Computed values

With r2SCAN+D4, we obtain for Lu(OH)Br2 (P21/m) a magnetic moment per atom of 0.00 μ_B/atom.
With r2SCAN, we obtain for Ti3Fe2Sb2 (titanium iron antimonide) (R3m, rhombohedral) a maximum on-site magnetic moment of 1.36 Bohr magnetons, a saturation magnetic polarisation Js of 0.21 T and a spin polarization ratio at the Fermi energy (absolute value) of 100 %.
With HSE06, we obtain for Cs2TaOF5 (I4mm, tetragonal) a theoretical band gap Eg of 6.88 eV.
With HSE06, we obtain for AlSCl (Pca21, orthorhombic) a theoretical band gap Eg of 5.65 eV.
With r2SCAN, we obtain for Ba6Pr2Ga4O15 (Cmc21) (no spin) a rigidity modulus of 45.7 GPa and a Young modulus of 118 GPa.
With r2SCAN, we obtain for intermetallic ThFeNi4 (Cmmm, orthorhombic) a magnetic moment per atom of 0.64 μ_B/atom.
As measured, KInSe2 (C2/c) has a band gap of 2.71 eV (film, UV/visible spectroscopy). Calculations on KInSe2 (potassium indium selenide) (R-3m, rhombohedral) with DD-r2SCANH with spin-orbit coupling yield a theoretical band gap Eg of 2.53 eV.
Calculations on CsKH2 (P3m1) with HSE06 yield a theoretical band gap Eg of 3.79 eV.